Simulation summary

compound  space group  system  method  remark  result  lab value
NbTaC2  P-6m2  -  WC  -  density of states within about 0.4 eV of the Fermi energy 0.438 states/eV per atom  -
Sc2InGaSe6  R3  +2% biaxial strain in the (0001) plane  DFT-PBEsol  -  computed lowest direct bandgap 0.968 eV  -
Cr3ZrN4  Cmmm  -  DFT-PBE  not the ground state  maximum site-projected spin moment 2.370 Bohr magnetons  -
Be5HgTe6  Cm  -  HSE06@PBE  -  computed lowest direct bandgap 2.680 eV  -
Sn2CdMgO6  R3  at p = 6 GPa  MACE-MPA-0 (machine-learned potential)  -  atomic volume 12.0 Å³ per atom  -
Co3Rh3Ti2  P-4m2  -  DFT-PBE  doubtful  net magnetization 0.20 μ_B/atom  -
HgZn3Te4  P3m1  +3% biaxial strain in the (11-20) plane  DFT-PBEsol  -  energy difference ΔE with respect to the unstrained lattice 13.10 meV per atom; average in-plane normal stress (+ tensile, − compressive) 2.478 GPa  -
wurtzite magnesium oxide  -  -  DFT (LDA)  doubtful: it includes the strain energy of another functional's geometry  energy relative to the rock-salt phase 142.5 meV per atom  -
W3O8  Cmmm  +1.5% isotropic strain within the (001) plane  DFT-PBE  doubtful  density of states within about 0.4 eV of the Fermi energy 0.338 states/eV per atom  -
cubic hafnium oxide  -  -  DFT-PBE  -  atomic volume 11.0 Å³ per atom  volume 11.15 Å³/atom (diffraction)
InSc5N6  P2/m  +2% [010] uniaxial strain  DFT-PBE  -  a-axis lattice constant 5.541 angstrom; unit-cell parameter b 3.283 angstrom; c 7.839 angstrom; crystallographic density Dx 4.933 g/cm³; nearest-neighbor distance averaged over all atoms 2.242 angstrom; smallest first-neighbour distance of nitrogen 2.203 angstrom  -
BiP  R3m  -  DFT-PBE  -  atomic volume 26.3 Å³ per atom  -